hexagonal RbSc(SeO3)2 in P6_3mc, hexagonal by r²SCANh -> calculated E_g^dir 5.66 eV; vs expt.: optical gap 4.9 eV (298 K, UV-vis diffuse reflectance)
tetragonal magnesium difluoride, on the r2SCAN structure by G0W0@HSE06 -> calculated E_g^dir 13.10 eV; vs expt.: band gap 12.0 eV